Task: estimate the GGA-PBEsol result for Ge1 O4 Si1 (I-4).
Answer: a-axis lattice constant 4.992 Å, unit-cell parameter c 7.449 Å and D_calc 2.947 g cm⁻³

Task: estimate the GGA-PBE result for B1 In2 La1 O6 (R32).
Answer: a-axis lattice constant 5.394 Å, unit-cell parameter c 15.67 Å, D_calc 5.996 g cm⁻³ and avg. NN distance rNN 1.848 Å

Task: estimate the PBE+U result for Cs2 Ge2 Mn2 O7 (P-31m).
Answer: a-axis lattice constant 5.597 Å and unit-cell parameter c 7.144 Å

Task: estimate the PBE+D3(BJ) result for WMoTe4 (P21/m).
Answer: a-axis lattice constant 6.302 Å, b-axis length 3.482 Å, unit-cell parameter c 13.40 Å, D_calc 8.947 g cm⁻³, avg. NN distance rNN 2.738 Å and β (conventional cell) 93.93 degrees

Q: What does LDA give for Fe1 Li2 Ni3 O8 (R-3m)?
A: The a-axis lattice constant is 5.605 Å, the unit-cell parameter c is 13.63 Å, the D_calc is 5.020 g cm⁻³ and the avg. NN distance rNN is 1.873 Å.

Q: What does r²SCAN give for Ag4 In1 Mg3 (R-3m) (-0.5% (0001) biaxial strain)?
A: The a-axis lattice constant is 4.670 Å, the unit-cell parameter c is 23.11 Å, the D_calc is 7.066 g cm⁻³, the avg. NN distance rNN is 2.843 Å, the shortest In–neighbor distance in the first coordination shell is 2.879 Å and the longest In bond length in the first coordination shell is 2.931 Å.

Task: estimate the GGA-PBEsol result for Chevrel-phase NaMo6Se8 (pressurized to 8 GPa).
Answer: a-axis lattice constant 9.061 Å, unit-cell parameter c 11.53 Å, D_calc 7.480 g cm⁻³, avg. NN distance rNN 2.501 Å, shortest Mo–neighbor distance in the first coordination shell 2.483 Å and longest Mo bond length in the first coordination shell 2.767 Å
As measured, NaMo6Se8 (R-3) at ambient pressure has a = 9.572, c = 11.716 Å (300 K, diffraction).

Task: estimate the GGA-PBE result for Hf1 O8 Zr3 (Pmm2) (+1% (001) biaxial strain).
Answer: a-axis lattice constant 3.652 Å, b-axis length 7.303 Å, unit-cell parameter c 5.246 Å, D_calc 6.885 g cm⁻³, avg. NN distance rNN 2.084 Å and shortest Zr–neighbor distance in the first coordination shell 2.084 Å

Task: estimate the r²SCAN result for N6 Nb2 Ti3 Zr1 (P3m1) (pressurized to 8 GPa).
Answer: a-axis lattice constant 3.043 Å, unit-cell parameter c 15.10 Å, D_calc 6.921 g cm⁻³, avg. NN distance rNN 2.138 Å, shortest Ti–neighbor distance in the first coordination shell 2.097 Å and longest Ti bond length in the first coordination shell 2.139 Å

Q: What does GGA-PBE give for Nb1 O6 Pb2 Zr1 (P4/mmm) (uniaxial strain ε = -1.5% along [001])?
A: The a-axis lattice constant is 4.153 Å, the unit-cell parameter c is 8.154 Å, the D_calc is 8.200 g cm⁻³, the avg. NN distance rNN is 2.215 Å, the shortest Pb–neighbor distance in the first coordination shell is 2.909 Å and the longest Pb bond length in the first coordination shell is 2.937 Å.

Q: What does GGA-PBEsol give for Al1 As5 Ga7 P3 (Pm) (+2% (001) biaxial strain)?
A: The a-axis lattice constant is 6.968 Å, the b-axis length is 4.025 Å, the unit-cell parameter c is 12.97 Å, the D_calc is 4.559 g cm⁻³, the avg. NN distance rNN is 2.408 Å and the shortest Al–neighbor distance in the first coordination shell is 2.367 Å.

Task: estimate the GGA-PBEsol result for Mg1 Pb1 S2 (Pmmn).
Answer: a-axis lattice constant 3.840 Å, b-axis length 5.691 Å, unit-cell parameter c 7.958 Å, D_calc 5.645 g cm⁻³, avg. NN distance rNN 2.657 Å and shortest S–neighbor distance in the first coordination shell 2.589 Å

Q: What does GGA-PBE give for Sn3Ge7 (R3m) (+1.5% biaxial strain in the (0001) plane)?
A: The a-axis lattice constant is 4.316 Å, the unit-cell parameter c is 52.56 Å, the D_calc is 5.079 g cm⁻³, the avg. NN distance rNN is 2.586 Å, the shortest Sn–neighbor distance in the first coordination shell is 2.661 Å and the longest Sn bond length in the first coordination shell is 2.793 Å.

Task: estimate the LDA result for Ge4 Si3 Sn1 (P3m1).
Answer: a-axis lattice constant 3.967 Å, unit-cell parameter c 13.14 Å, D_calc 4.576 g cm⁻³, avg. NN distance rNN 2.413 Å, shortest Sn–neighbor distance in the first coordination shell 2.529 Å and longest Sn bond length in the first coordination shell 2.575 Å

Task: estimate the PBE+D3(BJ) result for Pt4 S10 Ta1 (C2/m).
Answer: a-axis lattice constant 20.85 Å, b-axis length 3.540 Å, unit-cell parameter c 7.923 Å, D_calc 7.791 g cm⁻³, avg. NN distance rNN 2.398 Å and β (conventional cell) 110.8 degrees

Task: estimate the GGA-PBEsol result for Mn1 Se1 (Cmc2_1) (uniaxial strain ε = -2% along [010]).
Answer: a-axis lattice constant 4.084 Å, b-axis length 6.685 Å, unit-cell parameter c 6.723 Å, D_calc 4.845 g cm⁻³, avg. NN distance rNN 2.452 Å and shortest Se–neighbor distance in the first coordination shell 2.452 Å
Experiment gives unstrained Mn1 Se1 (Fm-3m) a density of 5.59 g/cm³.